Simulation summary

Compound & Space group & System & Functional & Remark & Result & lab value \\
\hline
LiMoS2 & P-1 & neutral Mo-on-Li antisite (site 1 of 2), 32-atom cell, from the pure elements & HSE06 & doubtful: it includes the strain energy of another functional's geometry & defect formation energy 3.4 eV & - \\
TaNi₉Zn₂ & P4/mmm, no. 123 & substitutional In impurity at the Zn site, 1 out of 8 & SOGGA & - & density of states within about 0.4 eV of the Fermi level 0.978 states/eV per atom; spin polarisation near the Fermi level -26.15 %; net spin moment of the cell 6.502 μB; largest spin moment on one atom 0.398 μB & - \\
TiCoGe (100) surface & Pnma, no. 62 & slab thickness = 12.3 Å & r2SCAN+rVV10 & - & work function 2.9 eV & - \\
BaPdSbO₆ (112̄0) surface & P312, no. 149 & slab thickness = 7.9 Å & GGA-PBEsol & - & surface energy 1.1 J/m² & - \\
WTi₂SiC₄ & P3m1, no. 156 & - & r2SCAN+rVV10+SOC & - & density of states within about 0.2 eV of the Fermi level 0.279 states/eV per atom & - \\
BaPt2In & R-3m & (11-20) surface, 9.3 Å film & r²SCAN & - & surface energy 0.9 J/m² & - \\
Y₃PtAuAgIn₃ & P3, no. 143 & neutral interstitial H atom, relative to the pure elements, supercell of 27 atoms & HSE06 & doubtful: it includes the strain energy of another functional's geometry & defect formation energy -0.4 eV & - \\
zinc diarsenide (ZnAs₂) & P4₃2₁2, no. 96 & - & PET-OMAD-S (machine-learned potential) & - & volume 23 Å³ per atom & ZnAs2 (P21/c): volume = 23.29 Å³/atom (diffraction) \\
barium cuprate (BaCuO₂) & P3₁21, no. 152 & - & v2-sregTM & - & density of states within about 0.4 eV of the Fermi level 0.540 states/eV per atom & - \\
Sr2Ni4Ga3Sn & C222 & Tl substituting for Ga (4-fold site), 1 in 9 & mBEEF & - & density of states within about 0.4 eV of the Fermi level 0.546 states/eV per atom & - \\
Ba₂Sr₈Mg & C2/m, no. 12 & - & r2SCAN+D4 & doubtful: it includes the strain energy of another functional's geometry & energy of formation 0.0 eV per atom & - \\
SrCaAl₂O₅ & Cm, no. 8 & - & N12 & doubtful: it includes the strain energy of another functional's geometry & energy of formation -2.9 eV per atom & - \\
CrTiHfN₃ & P3m1, no. 156 & neutral Hf vacancy, relative to the pure elements, supercell of 24 atoms & r²SCAN & not the ground state & defect formation energy 2.1 eV & - \\
BaSrCu & P1, no. 1 & substitutional Au impurity at the Cu site (site 2 of 2), 1 out of 12 & HSE06 & doubtful & theoretical gap between filled and empty levels 0.077 eV & - \\
Mo₂VReS₈ & Cm, no. 8 & substitutional N impurity at the S site (site 6 of 8), 1 out of 16 & r2SCAN+D3(BJ) & - & substitution energy 1.0 eV & - \\
lithium metatitanate (Li₂TiO₃) & C2/c, no. 15 & neutral Li vacancy (site 2 of 2), 36 atoms per supercell & r²SCAN & - & mean outward shift of the defect site's first shell of neighbours 0.061 Å; largest shift of a host atom 0.180 Å & - \\